We ran DFT-PBE on In3Ag5Cu2 in Pm, No. 6 (under biaxial strain of -3% in the (001) plane) and found that its volume is 18.7 Å³ per atom. When tetragonal perovskite SRO in I4/mcm, No. 140 (under biaxial strain of +0.5% in the (001) plane) is calculated with MACE-MPA-0 (machine-learned potential), the volume is 12.6 Å³ per atom. As measured, unstrained SrRuO3 (Pnma) has a volume of 12.08 Å³/atom (diffraction). When a sheet of carbon (in-plane strain: -3%, biaxial) is calculated with LCBOP (force field), the energy relative to the unstrained cell is 67.30 meV/atom and the mean in-plane stress, positive in tension is -15.03 N/m. We ran DFT-PBEsol on Fe3PtNi8 in Pmmm (+3% biaxial strain in the (100) plane, other dimensions held) and found that its mean distance to the nearest neighbour is 2.510 Å, its shortest distance from Ni to its first shell of neighbours is 2.502 Å and its longest distance from Ni to its first shell of neighbours is 2.638 Å.